First-principles data

Formula & Space group & Functional & Formation energy [eV per atom] & experimental value \\
\hline
triclinic CuO$_{6}$Y$_{3}$ & P$\bar{1}$, No. 2 & r2SCANh & -3.08 & - \\
hexagonal YZr$_{2}$ & P6/mmm, No. 191 & r2SCAN & 0.09 & - \\
cubic BeCl$_{6}$Cs$_{2}$Mn & Fm$\bar{3}$m, No. 225 & r2SCAN+rVV10 & -1.87 & - \\
hexagonal AuMg$_{2}$P$_{3}$Sr$_{2}$ & P6$_{3}$/mmc, No. 194 & r2SCAN & -1.11 & - \\
rhombohedral As$_{2}$K$_{4}$Mg & R$\bar{3}$m, No. 166 & r2SCAN+rVV10 & -0.54 & - \\
YbOs2P2 & I4/mmm & r2SCAN & -0.81 & - \\
monoclinic Ru$_{2}$Y$_{5}$ & C2/c, No. 15 & r2SCAN & -0.32 & formation enthalpy -191.1 kJ/mol (powder, direct synthesis calorimetry at 1473 K) \\
hexagonal Ir$_{2}$OsSn$_{3}$Th$_{3}$ & P$\bar{6}$2m, No. 189 & PBEsol & -0.77 & - \\
trigonal BiCI$_{2}$Sb & P3m1, No. 156 & r2SCAN+rVV10 & 0.53 & - \\
orthorhombic AcAgBaO$_{3}$ & Pmmn, No. 59 & r2SCAN & -2.43 & - \\
tetragonal BaPd$_{2}$Tl$_{2}$ & I4/mmm, No. 139 & r2SCAN & -0.44 & - \\
rhombohedral CaS$_{2}$Sr & R$\bar{3}$m, No. 166 & r2SCAN & -2.46 & - \\
orthorhombic copper diselenide & Pnnm, No. 58 & r2SCAN+rVV10 & -0.15 & formation enthalpy -43.1 kJ/mol (at 298 K, by calorimetry) \\
orthorhombic B$_{6}$La$_{3}$Mg$_{2}$Si$_{4}$ & Amm2, No. 38 & r2SCAN & -0.59 & - \\
cubic GeMg$_{3}$N & Pm$\bar{3}$m, No. 221 & PBEsol & -0.48 & - \\
Li2Nb4O11 & R3c & r2SCAN & -2.80 & - \\